{"compound": "trigonal Ti5NbC6", "space_group": "P-3m1", "method": "HSE06", "formation energy per atom [eV atom⁻¹]": -0.99}
{"compound": "tetragonal InCsS2", "space_group": "I-4m2", "method": "HSE06", "computed Eg^dir [eV]": 2.792}
{"compound": "YSc2In2N5", "space_group": "Cm", "system": "+3% biaxial strain in the (001) plane", "method": "r2SCAN", "maximum first-shell Sc–neighbour separation r_max [Å]": 2.441, "strain component in the direction normal to (001) [%]": -2.094}
{"compound": "Pd", "system": "+1.6% biaxial strain parallel to (110), zero out-of-plane strain", "method": "AM05", "DOS within ~0.2 eV of EF [states/eV per atom]": 2.301, "Fermi velocity averaged over the Fermi surface [10⁵ m/s]": 2.872, "isotropically averaged Drude plasma energy [eV]": 7.252, "direction-averaged ρλ [10⁻¹⁶ Ω m²]": 4.179, "strain energy Es [meV/atom]": 9.711, "average in-plane normal stress (+ tensile, − compressive) [GPa]": 6.446, "expt.": "unstrained Pd (Fm-3m): plasma energy 5.46 eV (Drude fit by eye to infrared optical constants)"}
{"compound": "tetragonal Sn2ZrHfSe8", "space_group": "I-4m2", "method": "rev-vdW-DF2", "DOS within ~0.4 eV of EF [states/eV per atom]": 0.360}
{"compound": "V6AlZn", "space_group": "Pm-3", "method": "OFR2", "remark": "doubtful: it includes the strain energy of another functional's geometry", "formation energy per atom [eV atom⁻¹]": -0.06}
{"compound": "trigonal Hf2MoC3", "space_group": "P3m1", "method": "PET-OMat-S (machine-learned potential)", "volume [Å3/atom]": 14.8}
{"compound": "BaCdSe2O6", "space_group": "R-3", "system": "on the lattice of BaSrSe2O6", "method": "r2SCAN", "lowest Γ-point phonon frequency excluding acoustic modes (imaginary reported as negative) [1/cm]": 33.28}
{"compound": "tetragonal WCdBa2O6", "space_group": "I4/m", "system": "under 6 GPa", "method": "HSE06", "lowest Γ-point phonon frequency excluding acoustic modes (imaginary reported as negative) [1/cm]": 46.40}
{"compound": "tetragonal PtWZr6", "space_group": "I4/mmm", "system": "-1.6% axial strain in the [110] direction", "method": "r2SCAN", "volume [Å3/atom]": 20.6}
{"compound": "monoclinic Mn2Sn2S3Te", "space_group": "Pm", "method": "HSE06", "computed Eg^dir [eV]": 1.860, "max. atomic spin moment ms [μ_B]": 4.409}
{"compound": "hexagonal GaInSSe", "space_group": "P6_3mc", "method": "SG4", "me* [m_e]": 0.16}